DFT results

[r2SCAN] GeSb2Te4 (space group I-4m2), at 1.5 GPa: calculated E_g = 0.00 eV
[PBEsol] ordered In0.8Ga0.2As0.6Sb0.4 (space group Cm), biaxially strained by +0.8% in the (010) plane: d_max from Sb to its first coordination shell = 2.828 Å, strain perpendicular to the (010) plane = -0.537 %
[PBE+D3(BJ)] Bi2Te3 (space group R-3m), -2% biaxial strain in the (0001) plane: atomic volume = 33.0 Å³ per atom [experimental value: unstrained Bi2Te3 (R-3m): volume = 33.95 Å³/atom (diffraction)]
[HSE06@PBE] tin selenide (SnSe), isolated sheet: calculated E_g = 1.33 eV
[RPBE] GeSi5C6 (space group P3m1) (remark: doubtful: it includes the strain energy of another functional's geometry): formation energy from the elements = -0.10 eV per atom
[EAM (force field)] Ti-Ta-W-Co compound Ti2TaWCo8 (space group R3m), biaxially strained by +1% in the (0001) plane: strain energy per atom = 2.493 meV atom⁻¹, avg. in-plane stress (+ = tension) = 2.977 GPa
[EAM (force field)] hexagonal close-packed Ru, biaxially strained by -1.5% in the (10-10) plane (remark: without LO-TO splitting): highest optical phonon frequency at Γ = 297 cm-1
[PET-OMat-S (machine-learned potential)] TaNb4P5 (space group Amm2): bulk modulus B = 188 GPa
[PET-OMat-S (machine-learned potential)] In3N2P (space group P3m1): atomic volume = 19.2 Å³ per atom
[PBE] CuPt-type In0.5Ga0.5As: frequency of the lowest Γ-point optical mode (negative values denote imaginary frequencies) = 48.78 cm-1
[PBEsol] ordered Hf0.5Zr0.5Ge2SiO8 (space group C2/m), biaxially strained by -1.5% in the (001) plane: d_max from Ge to its first coordination shell = 1.914 Å, strain perpendicular to the (001) plane = 1.621 %
[PBEsol] TlScF4 (space group P4/mmm): calculated min. direct gap = 4.432 eV
[r2SCAN] copper sulfide (CuS) (space group P6_3mc): density of electronic states g(E) within roughly 0.2 eV on either side of the Fermi level = 0.793 states/eV per atom
[WC] HfSi2O6 (space group C222): calculated min. direct gap = 5.292 eV
[PBE] L12 PdNi3 (space group Pm-3m): density of electronic states g(E) within roughly 0.2 eV on either side of the Fermi level = 1.686 states/eV per atom, mean carrier speed at the Fermi energy = 2.522 10⁵ m/s, electron spin polarization in an energy window around E_F = -79.00 %, VRH shear modulus G = 82.34 GPa, Young's modulus (Voigt–Reuss–Hill average) = 215.1 GPa, elastic constant C11 = 256.2 GPa
[PBEsol] iron cobalt nickel boride (FeCo2NiB2) (space group Cm), (010) plane strained biaxially by +2%, remaining dimensions unchanged: electron spin polarization in an energy window around E_F = -49.02 %, highest spin moment of any atom = 2.047 μB, avg. in-plane stress (+ = tension) = 11.04 GPa
[PET-OMAD-S (machine-learned potential)] barium yttrium titanium oxide (Ba2YTi3O8) (space group P4/mmm), sheared by +4.5% between the [001] and [100] axes: strain energy per atom = 7.654 meV atom⁻¹, σ_shear = 4.332 GPa
[PBEsol] Bi4NO4Br (space group C2/m), -4.5% uniaxial strain along [010]: cell parameter a = 11.96 Å, b = 3.434 Å, length of lattice vector c = 8.684 Å, mass density = 9.391 g/cm^3, average nearest-neighbor distance = 2.293 Å, minimum distance from O to its nearest neighbors = 2.168 Å
[LDA] WHfCSi (space group R3m) (remark: doubtful: it includes the strain energy of another functional's geometry): formation energy from the elements = -0.39 eV per atom
[PBEsol] barium lead zirconium oxide (BaPbZr2O6) (space group Amm2) (remark: without LO-TO splitting): highest optical phonon frequency at Γ = 720 cm-1
[PBEsol] tantalum tungsten vanadium carbide (Ta3WVC5) (space group Imm2), biaxially strained by +1% in the (001) plane: calculated E_g = 0.00 eV
[rev-vdW-DF2] ordered SnS0.25Se0.25Te1.5 (space group P3m1): calculated E_g = 0.00 eV
[MACE-MPA-0 (machine-learned potential)] lithium indium oxide (LiInO2) (space group P-6m2): frequency of the lowest Γ-point optical mode (negative values denote imaginary frequencies) = 190.2 cm-1
[PBEsol] ordered Sn1.5Ge0.5SiN4 (space group Imm2), biaxially strained by -0.8% in the (010) plane: atomic volume = 10.9 Å³ per atom